| Compound | Symmetry | Case | Theory | Remark | Result | measured |
|---|---|---|---|---|---|---|
| NbMo₂S₃Se₃ | - | 2D form | GFN1-xTB (tight binding) | - | theoretical band gap 0.00 eV | - |
| SnGeSi14 | P-4m2 | - | TPSS | doubtful: it includes the strain energy of another functional's geometry | formation energy 0.05 eV/atom | - |
| tetragonal In₃P₂As | I4̄m2 | - | GFN1-xTB (tight binding) | without LO-TO splitting | highest zone-center phonon frequency 339 cm-1 | - |
| monoclinic LaYTa₂O₈ | P2 | uniaxial [001] strain of +1.6% | GGA-PBEsol | - | energy relative to the unstrained cell 2.023 meV/atom; uniaxial stress, positive in tension 3.304 GPa | - |
| trigonal In₂NSb | P3m1 | - | HSE | - | theoretical band gap 0.00 eV | - |
| tetragonal ordered Ca₀.₅Ba₀.₅ZrO₃ | P4mm | - | GGA-PBE | - | theoretical band gap 2.96 eV | - |
| hexagonal Gd₈CoAl₃ | P6₃mc | - | PBE+U | - | volume 26.8 Å³/atom | - |
| cubic K₂SnCl₆ | Fm3̄m | uniaxial [110] strain of -1.2% | PET-MAD-S 1.6 (machine-learned potential) | - | energy relative to the unstrained cell 0.316 meV/atom; uniaxial stress, positive in tension -0.318 GPa | - |
| tetragonal NaLiTe | P4/nmm | - | r²SCAN | - | volume 25.0 Å³/atom | NaLiTe (Pnma): volume 25.07 Å³/atom (diffraction) |
| γ′-Fe4C | Pm-3m | +3% uniaxial strain along [111] | TPSS | - | net magnetic moment 1.68 μB/atom | - |
| monoclinic Mg₃CuO₄ | P2/m | - | GGA-PBE | - | density of states within about 0.4 eV of the Fermi level 0.244 states/eV per atom; spin polarisation near the Fermi level -0.37 %; shear modulus (Hill average) 77.38 GPa; Young's modulus (Hill average) 198.8 GPa; largest spin moment on one atom 0.204 μB; Poisson's ratio (Hill average) 0.284 | - |
| SnSSe | - | 2D form | LDA (VWN) | - | mean electron effective mass 0.33 m_e | - |
| FeTaSe4 | - | sheet, +1.2% uniaxial strain along a shortest lattice vector | GGA-PBE | - | lowest optical phonon at the zone centre (negative if imaginary) 103.9 cm⁻¹ | - |
| thiospinel CuIr₂S₄ | - | under biaxial strain of -4.5% in the (001) plane, other dimensions fixed | GGA-PBE | - | mean distance to the nearest neighbour 2.251 Å; shortest distance from S to its first shell of neighbours 2.219 Å; longest distance from S to its first shell of neighbours 2.344 Å | - |
| tetragonal Fe₂Sb | P4/nmm | - | rVV10 | not the ground state | net magnetic moment 0.00 μB/atom | - |
| rhombohedral ScInO₃ | R3c | - | GGA-PBEsol | - | mean electron effective mass 0.39 m_e | - |
| kagome LuMn₆Sn₆ | P6/mmm | - | GGA-PBE | - | density of states within about 0.4 eV of the Fermi level 0.560 states/eV per atom; spin polarisation near the Fermi level -16.28 %; largest spin moment on one atom 2.252 μB | ordered moment 2.15 μB (for Mn, 2 K, neutron diffraction) |
| Sc4YAlN6 | C2/m | - | r²SCAN | - | mean electron effective mass 0.29 m_e | - |
| HfN | F-43m | - | optB88-vdW | without LO-TO splitting | highest zone-center phonon frequency 497 cm-1 | - |
| monoclinic YInB₂N₄ | Cm | - | GGA-PBE | - | lowest optical phonon at the zone centre (negative if imaginary) 69.00 cm⁻¹ | - |
| trigonal ordered Cd₀.₅Hg₀.₅Se₀.₅Te₀.₅ | P3m1 | -3% isotropic strain within the (0001) plane | r²SCAN | - | energy relative to the unstrained cell 13.88 meV/atom; mean in-plane stress, positive in tension -2.338 GPa | - |
| orthorhombic Ta₃S₂ | Aem2 | - | GGA-PBE | - | lattice constant a 7.525 Å; lattice constant b 17.39 Å; lattice constant c 5.648 Å; density 10.91 g/cm³; mean distance to the nearest neighbour 2.489 Å | a = 7.478, b = 17.222, c = 5.605 Å (diffraction, on the paper's own axes) |
| cubic Cr₃Ge | Pm3̄n | -2% isotropic strain within the (001) plane | GGA-PBE | - | density of states within about 0.2 eV of the Fermi level 0.755 states/eV per atom; energy relative to the unstrained cell 16.46 meV/atom; mean in-plane stress, positive in tension -10.65 GPa | - |
| WC-type VC | - | -1% isotropic strain within the (0001) plane | r²SCAN | - | lowest optical phonon at the zone centre (negative if imaginary) 493.5 cm⁻¹ | - |